Ta15Ru (Pm-3m) (at 10 GPa) was studied in LAK, where its density of states N(E) averaged over approximately EF ± 0.4 eV equals 1.051 states/eV per atom.
Within rev-vdW-DF2, HfNb2MoS8 (Imm2) is found to have a density of states N(E) averaged over approximately EF ± 0.4 eV of 0.633 states/eV per atom.
Within LDA, HfV2NiSi2 (R-3m) (remark: doubtful: it includes the strain energy of another functional's geometry) is found to have an E_f of -0.06 eV atom⁻¹.
Within HSE, Cu2ZnGeTe4 (Fmm2) is found to have a computed bandgap of 0.40 eV.
NpNi2 (R-3m) was studied in r²SCAN, where its E_f equals -0.29 eV atom⁻¹.
Within HSE, Pb6SnS3Se4 (Cm) is found to have a computed direct gap Eg,dir of 0.462 eV.
Within rVV10, C5H5NO (P41212) (4 GPa) (remark: doubtful) is found to have an average electron effective mass of 2.27 m₀.
Within r2SCAN+D3(BJ), AsFI2 (Cm) is found to have a B0 of 9 GPa.
CoNiP (P4/nmm) was studied in GGA-PBEsol, where its volume equals 10.5 Å^3/atom.
Within HSE, Y2Cu2S (P-6m2) is found to have an E_f of -0.91 eV atom⁻¹.
Within r²SCAN, PbCdTeSe (P4/mmm) is found to have a density of states N(E) averaged over approximately EF ± 0.2 eV of 0.138 states/eV per atom.
Within PBEsol+DMFT, cubic BaFeO3 (Pm-3m) (+2.4% uniaxial deformation along [001], cell otherwise fixed) is found to have a largest paramagnetic-state d-shell local moment at long times of 3.842 Bohr magnetons and a maximum short-time (τ = 0) d-shell moment of 3.994 Bohr magnetons.
Within r²SCAN, MgHgGe2P4 (I-4) (under uniaxial strain of -2.4% in the [001] direction) (remark: doubtful) is found to have an average electron effective mass of 0.15 m₀.
Within r²SCAN, La6Bi3PSe2 (C2/m) is found to have a B0 of 60 GPa.
Within HSE, AgInTeSe (C2) is found to have a lattice parameter along the a axis of 8.989 Å, a lattice constant b of 12.33 Å, a c of 6.301 Å, a calculated density of 5.722 g/cc and a nearest-neighbor distance averaged over all atoms of 2.687 Å.
Within r²SCAN, Y2ZrO2 (I4/mmm) is found to have a lowest zone-center optical phonon frequency (negative if imaginary) of 71.60 cm-1.
Within GGA-PBEsol, calcium indium oxide (Fd-3m) (remark: doubtful) is found to have a harmonic mean of the directional hole effective masses of 1.788 m₀.
Cd3Mg2Se4Te (R3m) was studied in r²SCAN, where its Debye temperature from elastic wave velocities equals 197.8 K.
NiRh7Pd2 (C2) ((001)-plane biaxial strain: +1.6%, cell clamped out of plane) was studied in GGA-PBEsol, where its density of states N(E) averaged over approximately EF ± 0.2 eV equals 1.667 states/eV per atom, its spin polarization P close to the Fermi level equals -1.87 %, its largest on-site spin moment equals 0.428 Bohr magnetons, its ΔE vs. the undeformed cell equals 13.00 meV/atom and its average in-plane stress (σxx + σyy)/2 (tensile > 0) equals 9.123 GPa.
Within GGA-PBEsol, NbMnRuGa (F-43m) is found to have a ν (Hill average) of 0.316, a longitudinal sound speed in the polycrystalline material of 6.139 km/s, an isotropic aggregate VS of 3.185 km/s and a Debye temperature from elastic wave velocities of 443.1 K.
Sr3Ca5Ni2S12 (R32) (-2.4% biaxial strain in the (11-20) plane, other dimensions held) was studied in GGA-PBEsol, where its computed direct gap Eg,dir equals 0.210 eV.
Within HSE, InGa3Al4As8 (C2) (1.5 GPa) is found to have a volume of 23.1 Å^3/atom.
C2N2Se3 (Pnma) was studied in rVV10, where its B0 equals 14 GPa.
When C6H12 (P21/c) at ambient pressure is measured, the volume is 8.02 Å³/atom (110 K, diffraction). Within rVV10, C6H12 (P21/c) (2 GPa) is found to have a volume of 6.6 Å^3/atom.